First-principles data

Calculations on CdZn4Te5 (I-4m2) with LDA yield a lattice constant a of 4.299 angstrom, a cell length c of 30.54 angstrom, a density of 5.953 g/cc, a ⟨d$_{NN}$⟩ of 2.622 angstrom, a d$_{min}$(Te–first shell) of 2.604 angstrom and a distance from Te to its farthest first-shell neighbor of 2.757 angstrom.
Calculations on PtPdNi$_2$Si$_4$ (Pm, #6) with GGA-PBEsol yield a lattice constant a of 5.357 angstrom, a lattice parameter b of 3.436 angstrom, a cell length c of 5.803 angstrom, a density of 8.258 g/cc, a ⟨d$_{NN}$⟩ of 2.339 angstrom and a conventional unit cell angle β of 90.03 degrees.
With GGA-PBEsol, we obtain for CaFeF$_4$ (I4/mcm, #140) (-2.4% (001) biaxial strain) a lattice constant a of 5.207 angstrom, a cell length c of 10.78 angstrom, a density of 3.906 g/cc, a ⟨d$_{NN}$⟩ of 2.051 angstrom, a d$_{min}$(Fe–first shell) of 2.000 angstrom and a distance from Fe to its farthest first-shell neighbor of 2.000 angstrom.
With r²SCAN, we obtain for LiLaBi$_2$ (P4/nmm, #129) (under uniaxial strain of +1.5% in the [110] direction) a lattice constant a of 4.546 angstrom, a cell length c of 11.14 angstrom, a density of 8.130 g/cc, a ⟨d$_{NN}$⟩ of 3.081 angstrom, a d$_{min}$(Li–first shell) of 2.875 angstrom and a distance from Li to its farthest first-shell neighbor of 3.661 angstrom.
Calculations on Dy$_3$Ni$_6$Al$_2$ (Im-3m, #229) with GGA-PBE yield a lattice constant a of 8.894 angstrom. In the lab, Dy3Ni6Al2 (Im-3m) shows a = 8.918 Å (diffraction).
Calculations on Ta$_2$VC$_3$ (P-3m1, #164) (under uniaxial strain of -2.4% in the [0001] direction) with GGA-PBE yield a lattice constant a of 3.135 angstrom, a cell length c of 7.346 angstrom, a density of 11.92 g/cc, a ⟨d$_{NN}$⟩ of 2.170 angstrom, a d$_{min}$(Ta–first shell) of 2.189 angstrom and a distance from Ta to its farthest first-shell neighbor of 2.233 angstrom.
Calculations on ScCuOTe (Pmm2, #25) with GGA-PBEsol yield a lattice constant a of 3.858 angstrom, a lattice parameter b of 4.070 angstrom, a cell length c of 4.508 angstrom, a density of 5.914 g/cc, a ⟨d$_{NN}$⟩ of 2.180 angstrom and a d$_{min}$(Te–first shell) of 2.526 angstrom.
Calculations on Ti$_2$HfCN$_2$ (P3m1, #156) (under uniaxial strain of +3% in the [0001] direction) with GGA-PBE yield a lattice constant a of 3.088 angstrom, a cell length c of 15.58 angstrom, a density of 8.111 g/cc, a ⟨d$_{NN}$⟩ of 2.185 angstrom, a d$_{min}$(Ti–first shell) of 2.154 angstrom and a distance from Ti to its farthest first-shell neighbor of 2.231 angstrom.
Calculations on Ti$_2$NbCo$_4$Al$_5$ (Pm, #6) (-1.5% (100) biaxial strain) with GGA-PBEsol yield a lattice constant a of 5.438 angstrom, a lattice parameter b of 3.621 angstrom, a cell length c of 8.414 angstrom, a density of 5.875 g/cc, a ⟨d$_{NN}$⟩ of 2.514 angstrom and a d$_{min}$(Nb–first shell) of 2.578 angstrom.
Calculations on Cd$_4$HgSe$_5$ (P3m1, #156) with r²SCAN yield a lattice constant a of 4.351 angstrom, a cell length c of 35.48 angstrom, a density of 5.965 g/cc, a ⟨d$_{NN}$⟩ of 2.662 angstrom, a d$_{min}$(Se–first shell) of 2.657 angstrom and a distance from Se to its farthest first-shell neighbor of 2.685 angstrom.
With GGA-PBEsol, we obtain for YbMn2Sb2 (P-3m1) (-1% biaxial strain in the (0001) plane) a lattice constant a of 4.303 angstrom, a cell length c of 7.323 angstrom, a density of 7.444 g/cc, a ⟨d$_{NN}$⟩ of 2.695 angstrom, a d$_{min}$(Mn–first shell) of 2.592 angstrom and a distance from Mn to its farthest first-shell neighbor of 2.953 angstrom. In experiments on unstrained YbMn2Sb2 (trigonal CaAl2Si2-type, P-3m1), a = 4.528, c = 7.448 Å (300 K, powder XRD).
With GGA-PBE, we obtain for CuInO2 (P4mm) a lattice constant a of 3.999 angstrom, a cell length c of 3.323 angstrom, a density of 6.574 g/cc and a ⟨d$_{NN}$⟩ of 2.074 angstrom.
Calculations on Cs2Pb2Cl3I3 (Pmm2) with GGA-PBE yield a lattice constant a of 6.054 angstrom, a lattice parameter b of 8.558 angstrom, a cell length c of 8.718 angstrom, a density of 4.291 g/cc, a ⟨d$_{NN}$⟩ of 3.126 angstrom and a d$_{min}$(I–first shell) of 3.096 angstrom.
With r²SCAN, we obtain for Si$_4$GeSn$_3$ (Cm, #8) (-3% (001) biaxial strain) a lattice constant a of 13.52 angstrom, a lattice parameter b of 4.014 angstrom, a cell length c of 7.346 angstrom, a density of 4.559 g/cc, a ⟨d$_{NN}$⟩ of 2.460 angstrom and a d$_{min}$(Sn–first shell) of 2.533 angstrom.
Calculations on WTiO$_4$ (Cmmm, #65) with r²SCAN yield a lattice constant a of 6.620 angstrom, a lattice parameter b of 6.854 angstrom, a cell length c of 2.855 angstrom, a density of 7.582 g/cc, a ⟨d$_{NN}$⟩ of 1.970 angstrom and a d$_{min}$(O–first shell) of 1.952 angstrom.
With GGA-PBE, we obtain for CsPt2Se3 (R-3m) (at 6 GPa) a lattice constant a of 7.339 angstrom, a cell length c of 19.47 angstrom, a density of 8.338 g/cc, a ⟨d$_{NN}$⟩ of 2.603 angstrom, a d$_{min}$(Pt–first shell) of 2.444 angstrom and a distance from Pt to its farthest first-shell neighbor of 2.526 angstrom.
Calculations on Ta$_2$MoHg (Fm-3m, #225) (under 8 GPa pressure) with GGA-PBEsol yield a lattice constant a of 6.464 angstrom, a density of 16.19 g/cc, a ⟨d$_{NN}$⟩ of 2.799 angstrom, a d$_{min}$(Ta–first shell) of 2.799 angstrom, a distance from Ta to its farthest first-shell neighbor of 2.799 angstrom and a volume change of -3.439 %.
Calculations on GeSi$_7$C$_8$ (P3m1, #156) (under uniaxial strain of +1.5% in the [0001] direction) with GGA-PBE yield a lattice constant a of 3.110 angstrom, a cell length c of 20.70 angstrom, a density of 3.499 g/cc, a ⟨d$_{NN}$⟩ of 1.908 angstrom, a d$_{min}$(C–first shell) of 1.902 angstrom and a distance from C to its farthest first-shell neighbor of 2.033 angstrom.
With r²SCAN+D3(BJ), we obtain for W$_3$MoSe$_3$Te$_5$ (Pm, #6) (under uniaxial strain of +0.8% in the [010] direction) a lattice constant a of 6.167 angstrom, a lattice parameter b of 3.432 angstrom, a cell length c of 13.78 angstrom, a density of 8.688 g/cc, a ⟨d$_{NN}$⟩ of 2.631 angstrom and a d$_{min}$(Se–first shell) of 2.513 angstrom.
With GGA-PBEsol, we obtain for Fe2CoPdNi4 (Pmmm) (-0.75% uniaxial strain along [010]) a lattice constant a of 3.535 angstrom, a lattice parameter b of 3.578 angstrom, a cell length c of 7.069 angstrom, a density of 9.504 g/cc, a ⟨d$_{NN}$⟩ of 2.472 angstrom and a d$_{min}$(Ni–first shell) of 2.458 angstrom.
Calculations on KNaNiF$_4$ (I4mm, #107) (under uniaxial strain of -1% in the [110] direction) with GGA-PBEsol yield a lattice constant a of 3.952 angstrom, a cell length c of 12.36 angstrom, a density of 3.385 g/cc, a ⟨d$_{NN}$⟩ of 2.106 angstrom, a d$_{min}$(Na–first shell) of 2.397 angstrom and a distance from Na to its farthest first-shell neighbor of 2.823 angstrom.
With GGA-PBE, we obtain for TaO$_2$Br (P4/mmm, #123) a lattice constant a of 3.892 angstrom, a cell length c of 5.311 angstrom, a density of 6.045 g/cc and a ⟨d$_{NN}$⟩ of 2.123 angstrom.
With GGA-PBE, we obtain for ZrTiO$_4$ (P2$_1$, #4) a lattice constant a of 5.030 angstrom, a lattice parameter b of 5.091 angstrom, a cell length c of 5.215 angstrom, a density of 5.120 g/cc, a ⟨d$_{NN}$⟩ of 1.994 angstrom and a conventional unit cell angle β of 99.40 degrees. When ZrTiO4 (orthorhombic, Pbcn) is measured, the density is 5.15 g/cm³ (theoretical density from unit cell).
With GGA-PBEsol, we obtain for phenacite-type Ge$_3$N$_4$ a lattice constant a of 8.050 angstrom, a cell length c of 3.082 angstrom, a density of 5.258 g/cc, a ⟨d$_{NN}$⟩ of 1.836 angstrom, a d$_{min}$(Ge–first shell) of 1.833 angstrom and a distance from Ge to its farthest first-shell neighbor of 1.848 angstrom. In experiments on it, a = 8.028, c = 3.077 Å (β). In experiments on Ge3N4 (phase not stated), the density is 5.25 g/cm³ (300 K).
Calculations on LiMg$_2$Pt (Fm-3m, #225) with GGA-PBE yield a lattice constant a of 6.424 angstrom, a density of 6.279 g/cc, a ⟨d$_{NN}$⟩ of 2.782 angstrom, a d$_{min}$(Li–first shell) of 2.782 angstrom and a distance from Li to its farthest first-shell neighbor of 2.782 angstrom.
With PBE+U, we obtain for NaMnNO4 (Pnma) a lattice constant a of 8.694 angstrom, a lattice parameter b of 6.900 angstrom and a cell length c of 4.942 angstrom.
With GGA-PBEsol, we obtain for TiVO$_4$ (P2$_1$/m, #11) (under uniaxial strain of -1% in the [010] direction) a lattice constant a of 5.787 angstrom, a lattice parameter b of 3.633 angstrom, a cell length c of 9.029 angstrom, a density of 2.849 g/cc, a ⟨d$_{NN}$⟩ of 1.784 angstrom and a d$_{min}$(O–first shell) of 1.694 angstrom.
Calculations on ReO3-type MoO$_3$ (Pm-3m, #221) with GGA-PBEsol yield a lattice constant a of 3.788 angstrom, a density of 4.396 g/cc and a ⟨d$_{NN}$⟩ of 1.894 angstrom. Experiment gives MoO3 (Pnma) a density of 4.7 g/cm³ (298 K).
With LDA, we obtain for NaTiSSe (Pmm2, #25) (+3% (001) biaxial strain) a lattice constant a of 3.992 angstrom, a lattice parameter b of 4.038 angstrom, a cell length c of 6.271 angstrom, a density of 2.988 g/cc, a ⟨d$_{NN}$⟩ of 2.439 angstrom and a d$_{min}$(Na–first shell) of 2.687 angstrom.
Calculations on Nb$_3$TiN$_4$ (P-6m2, #187) with GGA-PBE yield a lattice constant a of 2.948 angstrom, a cell length c of 11.33 angstrom, a density of 7.448 g/cc, a ⟨d$_{NN}$⟩ of 2.207 angstrom, a d$_{min}$(Ti–first shell) of 2.189 angstrom and a distance from Ti to its farthest first-shell neighbor of 2.189 angstrom.
With GGA-PBEsol, we obtain for Zn$_3$PBi (Pmm2, #25) (+2.4% (001) biaxial strain) a lattice constant a of 3.990 angstrom, a lattice parameter b of 4.298 angstrom, a cell length c of 6.384 angstrom, a density of 6.615 g/cc, a ⟨d$_{NN}$⟩ of 2.523 angstrom and a d$_{min}$(P–first shell) of 2.426 angstrom.
With GGA-PBE, we obtain for HfZrO$_4$ (Pmmn, #59) a lattice constant a of 3.605 angstrom, a lattice parameter b of 3.606 angstrom, a cell length c of 10.51 angstrom, a density of 8.113 g/cc and a ⟨d$_{NN}$⟩ of 2.072 angstrom.